Computed values

NbW (space group Cmmm); PBE (remark: without LO-TO splitting); top optical phonon: 225 cm⁻¹
monoclinic SnGe₅Se₂Te₄ (space group Cm); PET-OMat-S (machine-learned potential) (remark: without LO-TO splitting); top optical phonon: 176 cm⁻¹
trigonal Mg₂SiO₄ (magnesium orthosilicate) (space group P3̄m1), biaxial ε∥ = +3%, (101̄0) plane; PBEsol (remark: without LO-TO splitting); top optical phonon: 910 cm⁻¹ [measured: unstrained Mg2SiO4 (Fd-3m): highest zone-centre phonon = 834 cm⁻¹ (Raman)]
hexagonal WMoO₄ (space group P6̄m2); r2SCAN+rVV10 (remark: without LO-TO splitting); top optical phonon: 743 cm⁻¹
tetragonal lanthanum dicarbide (space group I4/mmm); r2SCAN (remark: without LO-TO splitting); top optical phonon: 1689 cm⁻¹
PbSnO2, sheet, +1% biaxial strain in its plane; PBE (remark: without LO-TO splitting); top optical phonon: 469 cm⁻¹
trigonal CdZnSeTe (space group P3m1), uniaxial strain ε = -3% along [11̄00]; Stillinger-Weber (force field) (remark: without LO-TO splitting); top optical phonon: 300 cm⁻¹
orthorhombic CsNbO₃ (cesium niobate) (space group Amm2); PBEsol (remark: without LO-TO splitting); top optical phonon: 827 cm⁻¹